Computed values

crystal & symmetry & system & method & remark & result & experiment \\
\hline
clinoenstatite-type MgGeO$_3$ & - & (001) slab, slab thickness = 5.1 Å & PBEsol & - & E$_{vac}$ − E$_{CBM}$ 3.6 eV & - \\
α-GeTe & R3m & (11-20) surface, 6.2 Å film & PBEsol & - & calculated E$_{gap}$ 0.4 eV & bulk GeTe (distorted rock salt, R3m): band gap 0.6 eV \\
Pb3SnO4 & Pm & sheet, 1 layer & vdW-DF-C09 & doubtful & ionization potential (IP) 4.9 eV & - \\
C1 N1 Ti2 & Cmmm, no. 65 & - & PBEsol & - & volume 10 Å3/atom & - \\
intermetallic CoFe & Cmmm, no. 65 & - & PBEsol & - & volume 11 Å3/atom & CoFe (Pm-3m): volume 11.66 Å³/atom (diffraction) \\
Br1 In2 P1 & Pmn2$_1$, no. 31 & (100) slab, slab thickness = 8.3 Å & RPBE & doubtful: it includes the strain energy of another functional's geometry & E$_{surf}$ -0.1 J/m^2 & - \\
cobalt selenide Co$_3$Se$_4$ & - & (001) slab, t ≈ 11 Å, outermost Se atoms replaced with Te & r2SCAN & - & DOS within ~0.2 eV of E$_F$ 0.813 states/eV per atom & - \\
intermetallic Al$_2$Cu & Immm, no. 71 & (110) slab, slab thickness = 4.5 Å & MACE-MPA-0 (machine-learned potential) & - & E$_{surf}$ 0.7 J/m^2 & - \\
ordered InSb$_{0.75}$P$_{0.25}$ & P$\bar{4}$3m, no. 215 & - & PET-MAD-S 1.6 (machine-learned potential) & - & volume 32 Å3/atom & - \\
Mg3ZnO4 & Cmmm & neutral O vacancy (next to 4 Mg and 2 Zn), under -1% of biaxial strain in the (001) plane ({110} on the underlying cubic axes), 32-atom cell, from the pure elements & SevenNet-l3i5 (machine-learned potential) & - & formation enthalpy 5.6 eV & - \\
magnesium cadmium zinc oxide MgCdZn$_2$O$_4$ & P1, no. 1 & neutral Zn vacancy (site 1 of 2), 32-atom supercell & PBEsol & - & net spin magnetic moment per cell 2 μ_B; largest atomic spin magnetic moment 0.270 μ_B & - \\
Pb3 S3 Se1 Sn3 Te2 & Cm, no. 8 & - & PBEsol & - & average distance d$_{avg}$ from Se to the 6 nearest atoms 3.046 Å; average distance d$_{avg}$ from Te to the 6 nearest atoms 3.145 Å & - \\